First-principles data

tetragonal ordered Mg0.5Zn0.5O (P4/mmm), uniaxial [110] strain of +1%, laterally clamped
functional: DFT-LDA
energy relative to the unstrained cell: 0.718 meV/atom
uniaxial stress, positive in tension: 2.885 GPa

tetragonal Nb3Si2 (P4/mbm)
functional: HSE06 hybrid DFT
volume: 15.7 Å³ per atom

orthorhombic Pt5Cu (Cmmm)
functional: EAM (force field)
volume: 14.3 Å³ per atom

orthorhombic Sc4LiCu (Cmmm)
functional: DFT (PBEsol)
density of states within about 0.2 eV of the Fermi level: 1.583 states/eV per atom
spin polarisation near the Fermi level: 3.80 %
shear modulus (Hill average): 31.10 GPa
Young's modulus (Hill average): 79.73 GPa
largest spin moment on one atom: 0.140 μB
Poisson's ratio (Hill average): 0.282

AgTaSe3 (Cmcm)
functional: HSE06 hybrid DFT
volume: 21.4 Å³ per atom

rhombohedral NiCoGe2Si2 (R3m)
functional: SevenNet-l3i5 (machine-learned potential)
lowest optical phonon at the zone centre (negative if imaginary): 74.46 cm⁻¹

trigonal In5GaP5As (P3m1), ε_biax = -1% in the (11-20) plane
functional: PET-OMat-S (machine-learned potential)
remark: without LO-TO splitting
highest zone-center phonon frequency: 346 cm⁻¹

orthorhombic Ta3MoW4 (Cmmm)
functional: r2SCAN meta-GGA
formation energy: -0.09 eV per atom

rhombohedral KLaIn2Br6 (R3)
functional: r2SCAN meta-GGA
remark: without LO-TO splitting
highest zone-center phonon frequency: 154 cm⁻¹

cubic Rh2CuGe (Fm-3m)
functional: r2SCAN meta-GGA
lowest optical phonon at the zone centre (negative if imaginary): 178.0 cm⁻¹

tetragonal ZnSnBi2 (I-42d)
functional: DFT-LDA
lowest optical phonon at the zone centre (negative if imaginary): 29.39 cm⁻¹

orthorhombic Co4In3Ge (Pmmm)
functional: PBEsol+SOC
density of states within about 0.4 eV of the Fermi level: 0.713 states/eV per atom
largest spin moment on one atom: 0.758 μB
largest orbital moment on one atom, in size: 0.058 μB

rhombohedral MgCN2 (magnesium cyanamide) (R-3m), +1% uniaxial strain parallel to [0001]
functional: r2SCAN meta-GGA
lowest optical phonon at the zone centre (negative if imaginary): 258.6 cm⁻¹

rhombohedral CsRb2BiF6 (R3)
functional: PBEsol+D3
remark: without LO-TO splitting
highest zone-center phonon frequency: 445 cm⁻¹

tetragonal V5RhZn2 (P-4m2)
functional: MACE-MPA-0 (machine-learned potential)
remark: without LO-TO splitting
highest zone-center phonon frequency: 210 cm⁻¹

trigonal CsCaSbCl6 (P312)
functional: DFT (PBEsol)
volume: 35.8 Å³ per atom

monoclinic Ba2LaTaO6 (C2/m)
functional: SCAN
remark: doubtful: it includes the strain energy of another functional's geometry
formation energy: -3.45 eV per atom

rutile germania
functional: DFT-LDA
volume: 9.1 Å³ per atom
expt.: volume = 9.26 Å³/atom (diffraction)

rhombohedral Zr2RuCo3 (R-3m)
functional: MACE-MPA-0 (machine-learned potential)
volume: 14.6 Å³ per atom

pyrite-type stannic oxide (Pa-3)
functional: PET-OMAD-S (machine-learned potential)
longitudinal speed of sound in a polycrystal: 6.710 km/s
transverse speed of sound in a polycrystal: 3.673 km/s
elastic Debye temperature: 546.3 K
expt.: SnO2 (P42/mnm): longitudinal speed of sound = 7.05 km/s, Debye temperature = 555 K (single crystal, from elastic constants, from ultrasonic elastic constants); SnO2 (cassiterite, P42/mnm): transverse speed of sound = 3.4 km/s

trigonal In4Ga2N3As3 (P3m1)
functional: DFT (PBEsol)
volume: 19.6 Å³ per atom

ZrTi3F8 (R3m)
functional: rVV10
hole mass (harmonic mean over directions): 1.525 m_e
shear modulus (Hill average): 35.83 GPa
Young's modulus (Hill average): 88.82 GPa
elastic constant C11: 226.6 GPa
elastic constant C12: 45.56 GPa
elastic constant C13: 16.49 GPa

cubic CuAg (Fd-3m)
functional: r2SCAN meta-GGA
resistivity at 300 K: 3.1 μΩ cm

tetragonal ZrCu5Sb (P4/mmm)
functional: PET-MAD-S 1.6 (machine-learned potential)
remark: doubtful: it relaxed to a cell whose proportions differ from the given one's by over 8%; without LO-TO splitting
highest zone-center phonon frequency: 233 cm⁻¹